Computed values

- SiSn (R-3m, No. 166): hybrid DFT (HSE06) volume 26.9 Å³/atom
- Sc3N (R-3c, No. 167): DFT (PBEsol) volume 17.5 Å³/atom
- KNaPb2Br6 (R3), +2.4% uniaxial strain along [1-100]: DFT (r2SCAN) volume 36.2 Å³/atom
- Cu2ZnSiS2Se2 (Fmm2): hybrid DFT (HSE06) volume 19.8 Å³/atom
- Ca2MgTe2S (Immm, No. 71): SevenNet-l3i5 (machine-learned potential) volume 27.8 Å³/atom
- Ta4NbWC3 (P3m1, No. 156): DFT (r2SCAN) volume 13.6 Å³/atom
- Mg3Sc4Rh (P4/mmm): DFT (PBEsol) volume 21.1 Å³/atom
- Rb2AgAlI6 (Fm-3m, No. 225): DFT (r2SCAN) volume 38.9 Å³/atom
- Ba2SrMg (F-43m, No. 216): rMS-RPBEl volume 49.5 Å³/atom
- Zr2PdNiZn2In2 (P-4m2, No. 115): MACE-MPA-0 (machine-learned potential) volume 17.3 Å³/atom
- Ti3Rh2CoAl3 (P-62m, No. 189): hybrid DFT (HSE06) volume 14.5 Å³/atom
- Eu4PtPd (C2/m, No. 12): PET-OMat-S (machine-learned potential) volume 35.1 Å³/atom
- La2SnN (R-3m, No. 166): DFT (PBEsol) volume 24.4 Å³/atom
- Rh2CoAl4 (R-3m): DFT (r2SCAN) volume 14.1 Å³/atom
- MgHg2S3 (Cm, No. 8): hybrid DFT (HSE06) volume 24.8 Å³/atom
- W3Ta8Mo (Immm, No. 71), at 8 GPa: DFT (r2SCAN) volume 16.6 Å³/atom
- Y3RuZn2 (P4/mmm, No. 123): vdW-DF-cx volume 21.0 Å³/atom
- double perovskite Ba2ScTaO6: WC volume 13.8 Å³/atom
- CaPAs (P2_1/m, No. 11): rev-vdW-DF2 volume 21.9 Å³/atom
- CaSc2Rh3 (P4/mmm): DFT (PBEsol) volume 17.1 Å³/atom
- InO (I4/mmm), at 8 GPa: WC volume 16.8 Å³/atom
- beta-cristobalite SiO2 (I-42d), +1% uniaxial strain along [110]: mBEEF volume 15.4 Å³/atom; vs measured: unstrained SiO2 (P3221): volume = 12.56 Å³/atom (diffraction)
- Ca6Mg2N (Fm-3m): PET-OMAD-S (machine-learned potential) volume 29.6 Å³/atom
- CaMgZn2Al (I-4m2, No. 119): r2SCAN+D3(BJ)-ATM volume 20.3 Å³/atom